We ran r2SCAN meta-GGA on orthorhombic CuSr$_{2}$S$_{3}$ [Immm] and found that its mass density is 3.923 g/cc, its mean nearest-neighbour (NN) spacing is 2.535 Å, its lattice parameter along the a axis is 4.066 Å, its lattice parameter b is 4.664 Å, its c lattice constant is 14.95 Å and its average distance from the Sr site to its 7 nearest neighbors is 3.048 Å.
We ran rev-vdW-DF2 on rhombohedral CSi$_{9}$ [R3m] and found that its density of states within about 0.2 eV of the Fermi energy is 0.051 states/eV per atom.
We ran r2SCAN meta-GGA on monoclinic Ca$_{6}$Se$_{3}$O$_{2}$ [C2/m] (biaxial ε$_{∥}$ = +0.5%, (001) plane) and found that its energy relative to the unstrained structure is 0.415 meV per atom and its mean in-plane stress (negative in compression) is 0.587 GPa.
We ran DFT (PBEsol) on monoclinic ZnSn$_{2}$PbS$_{4}$ [Cm] (+3% (100) biaxial strain, out-of-plane dimension fixed) and found that its energy relative to the unstrained structure is 10.26 meV per atom and its mean in-plane stress (negative in compression) is 2.120 GPa.
When tetragonal Ga$_{4}$BAs$_{5}$ [I$\bar{4}$m2] (+2% uniaxial strain parallel to [100]) is calculated with r2SCAN meta-GGA, the wavenumber of the lowest-lying optical phonon at the Brillouin zone centre (negative if imaginary) is 65.39 cm⁻¹.
We ran SOGGA on orthorhombic PtRb$_{2}$Se$_{2}$ [Immm] (remark: without LO-TO splitting) and found that its maximum zone-center phonon frequency (no LO-TO splitting) is 224 cm⁻¹.
When trigonal ordered Sn$_{0.5}$Ge$_{1.5}$C [P3m1] (+1.6% (0001) biaxial strain, out-of-plane dimension fixed) is calculated with r²SCAN+D3(BJ), the density of states within about 0.2 eV of the Fermi energy is 0.110 states/eV per atom.
We ran DFT-LDA on cubic VAu$_{3}$Se$_{4}$ [P$\bar{4}$3m] (biaxial ε$_{∥}$ = +0.75%, (110) plane) (remark: doubtful: the gap is so narrow that the bands may be crossed or inverted) and found that its theoretical direct gap E$_{g}$,dir is 0.501 eV.
We ran BLYP on CaZn2La [Fm-3m] (remark: doubtful) and found that its mean magnitude of the group velocity on the Fermi surface is 4.200 10⁵ m/s.
We ran HSE06 hybrid DFT on perovskite lanthanum indate (-1.5% uniaxial strain parallel to [100]) and found that its volume per atom is 13.9 Å3/atom. In the lab, unstrained LaInO3 (Pnma) shows a volume of 13.97 Å³/atom (295 K, diffraction).
We ran r2SCAN meta-GGA on Ti3AsN2 [#194] (on the lattice of Ti3AuN2) and found that its mean nearest-neighbour (NN) spacing is 2.224 Å and its average distance from the As site to its 12 nearest neighbors is 2.885 Å.
We ran DSH on WMoSe4 [P-6m2] and found that its theoretical band gap E$_{g}$ is 1.48 eV. Measurements on Mo0.5W0.5Se2 (monolayer, P63/mmc) find an optical gap of 1.57 eV (monolayer, 300 K, photoluminescence).
When tetragonal MnCu$_{2}$SiSe$_{4}$ [I$\bar{4}$2m] (in the Cu$_{2}$CdSiSe$_{4}$ lattice) is calculated with DFT (PBEsol), the net magnetization is 0.62 μB/atom.
We ran HSE12s on HfIr3 [Pm-3m] and found that its volume per atom is 15.1 Å3/atom. Experimentally, it has a volume of 15.13 Å³/atom (diffraction).
We ran HSE06 hybrid DFT on tetragonal ScLaSe$_{2}$ [P4/mmm] and found that its E$_{f}$ is -1.82 eV/atom.
We ran r²SCANh on tetragonal CaRbCsI$_{4}$ [I4mm] and found that its theoretical direct gap E$_{g}$,dir is 5.004 eV.
When tetragonal Al$_{4}$N$_{2}$PAs [I$\bar{4}$2m] is calculated with r²SCAN+SOC, the density of states within about 0.4 eV of the Fermi energy is 0.137 states/eV per atom.
When Rh2Cu [I4/mmm] (on the lattice of Au2Cu) is calculated with WC+SOC, the density of states within about 0.2 eV of the Fermi energy is 1.717 states/eV per atom and the mean magnitude of the group velocity on the Fermi surface is 2.359 10⁵ m/s.
We ran BEEF-vdW on monoclinic ordered La$_{3}$As$_{1.5}$P$_{0.5}$ [Cm] and found that its density of states within about 0.2 eV of the Fermi energy is 0.879 states/eV per atom.
We ran DFT-LDA on tetragonal Pd$_{2}$ScLa [P4/mmm] (remark: doubtful: it includes the strain energy of another functional's geometry) and found that its E$_{f}$ is -0.77 eV/atom.
When Ag2CdZrO4 [I-4] is calculated with DD-r²SCANH, the theoretical band gap E$_{g}$ is 2.40 eV.
We ran r2SCAN meta-GGA on Sc2RuPd [P4/mmm] and found that its E$_{f}$ is -0.87 eV/atom.
When hexagonal titanium ditelluride [P6$_{3}$mc] (+4.5% (0001) biaxial strain, out-of-plane dimension fixed) is calculated with rVV10, the density of states within about 0.2 eV of the Fermi energy is 0.609 states/eV per atom, the energy relative to the unstrained structure is 29.77 meV per atom and the mean in-plane stress (negative in compression) is 3.421 GPa.
When stannite-type HgCu$_{2}$SiTe$_{4}$ is calculated with DFT (PBEsol), the bulk elastic modulus is 56 GPa.